First-principles data

Q: What does PBEsol, harmonic give for strontium zirconium oxide (Sr$_2$Zr$_7$O$_{16}$) (space group P-1, No. 2)?
A: The lowest Γ-point optical phonon frequency (PBEsol, negative if imaginary) is 102 cm⁻¹, the highest Γ-point phonon frequency without LO-TO splitting (PBEsol) is 734 cm⁻¹, the PBEsol-calculated frequency of the lowest-lying cell-doubling phonon (negative for an unstable mode) is 43 cm⁻¹, the GGA-PBEsol frequency of the leading phonon instability (negative, 0 if absent) is 0 cm⁻¹, the ω$_{max}$ (PBEsol phonons) is 739 cm⁻¹ and the average phonon frequency (PBEsol) is 344 cm⁻¹.

Task: estimate the PBEsol, harmonic result for hafnium zirconium oxide (HfZrO$_4$) (space group P-4m2, No. 115).
Answer: lowest Γ-point optical phonon frequency (PBEsol, negative if imaginary) 91 cm⁻¹, highest Γ-point phonon frequency without LO-TO splitting (PBEsol) 649 cm⁻¹, PBEsol-calculated frequency of the lowest-lying cell-doubling phonon (negative for an unstable mode) 35 cm⁻¹, GGA-PBEsol frequency of the leading phonon instability (negative, 0 if absent) 0 cm⁻¹, ω$_{max}$ (PBEsol phonons) 713 cm⁻¹ and average phonon frequency (PBEsol) 358 cm⁻¹

Q: What does PBEsol, harmonic give for Mg6ZrS8 (space group Fm-3m)?
A: The lowest Γ-point optical phonon frequency (PBEsol, negative if imaginary) is 86 cm⁻¹, the highest Γ-point phonon frequency without LO-TO splitting (PBEsol) is 355 cm⁻¹, the PBEsol-calculated frequency of the lowest-lying cell-doubling phonon (negative for an unstable mode) is 66 cm⁻¹, the GGA-PBEsol frequency of the leading phonon instability (negative, 0 if absent) is 0 cm⁻¹, the ω$_{max}$ (PBEsol phonons) is 379 cm⁻¹ and the average phonon frequency (PBEsol) is 218 cm⁻¹.

Task: estimate the PBEsol, harmonic result for intermetallic LaPr$_4$Ga (space group P-3m1, No. 164).
Answer: lowest Γ-point optical phonon frequency (PBEsol, negative if imaginary) 25 cm⁻¹, highest Γ-point phonon frequency without LO-TO splitting (PBEsol) 172 cm⁻¹, PBEsol-calculated frequency of the lowest-lying cell-doubling phonon (negative for an unstable mode) -54 cm⁻¹, GGA-PBEsol frequency of the leading phonon instability (negative, 0 if absent) -54 cm⁻¹ and ω$_{max}$ (PBEsol phonons) 176 cm⁻¹

Q: What does PBEsol, harmonic give for zircon-type YVO$_4$ (element: V)?
A: The lowest Γ-point optical phonon frequency (PBEsol, negative if imaginary) is 89 cm⁻¹, the highest Γ-point phonon frequency without LO-TO splitting (PBEsol) is 900 cm⁻¹, the PBEsol-calculated frequency of the lowest-lying cell-doubling phonon (negative for an unstable mode) is 59 cm⁻¹, the GGA-PBEsol frequency of the leading phonon instability (negative, 0 if absent) is 0 cm⁻¹, the ω$_{max}$ (PBEsol phonons) is 956 cm⁻¹ and the average phonon frequency (PBEsol) is 384 cm⁻¹.
In experiments on it, the highest zone-centre phonon is 891 cm⁻¹ (powder, FT-Raman).

Q: What does PBEsol, harmonic give for scandium cobalt boride (ScCo$_2$B$_2$) (space group I4/mmm, No. 139)?
A: The lowest Γ-point optical phonon frequency (PBEsol, negative if imaginary) is 236 cm⁻¹, the highest Γ-point phonon frequency without LO-TO splitting (PBEsol) is 593 cm⁻¹, the PBEsol-calculated frequency of the lowest-lying cell-doubling phonon (negative for an unstable mode) is 147 cm⁻¹, the GGA-PBEsol frequency of the leading phonon instability (negative, 0 if absent) is 0 cm⁻¹, the ω$_{max}$ (PBEsol phonons) is 595 cm⁻¹ and the average phonon frequency (PBEsol) is 360 cm⁻¹.

Task: estimate the PBEsol, harmonic result for cesium barium phosphide (CsBaP) (space group P4/nmm, No. 129) (element: Ba).
Answer: lowest Γ-point optical phonon frequency (PBEsol, negative if imaginary) 23 cm⁻¹, highest Γ-point phonon frequency without LO-TO splitting (PBEsol) 202 cm⁻¹, PBEsol-calculated frequency of the lowest-lying cell-doubling phonon (negative for an unstable mode) -13 cm⁻¹, GGA-PBEsol frequency of the leading phonon instability (negative, 0 if absent) -13 cm⁻¹ and ω$_{max}$ (PBEsol phonons) 221 cm⁻¹

Task: estimate the PBEsol, harmonic result for tantalum nitride (TaN) (space group P-62m, No. 189).
Answer: lowest Γ-point optical phonon frequency (PBEsol, negative if imaginary) 148 cm⁻¹, highest Γ-point phonon frequency without LO-TO splitting (PBEsol) 703 cm⁻¹, PBEsol-calculated frequency of the lowest-lying cell-doubling phonon (negative for an unstable mode) 103 cm⁻¹, GGA-PBEsol frequency of the leading phonon instability (negative, 0 if absent) 0 cm⁻¹, ω$_{max}$ (PBEsol phonons) 708 cm⁻¹ and average phonon frequency (PBEsol) 401 cm⁻¹

Task: estimate the PBEsol, harmonic result for intermetallic Sc$_2$Co (space group I4/mcm, No. 140).
Answer: lowest Γ-point optical phonon frequency (PBEsol, negative if imaginary) 99 cm⁻¹, highest Γ-point phonon frequency without LO-TO splitting (PBEsol) 251 cm⁻¹, PBEsol-calculated frequency of the lowest-lying cell-doubling phonon (negative for an unstable mode) 52 cm⁻¹, GGA-PBEsol frequency of the leading phonon instability (negative, 0 if absent) 0 cm⁻¹, ω$_{max}$ (PBEsol phonons) 254 cm⁻¹ and average phonon frequency (PBEsol) 157 cm⁻¹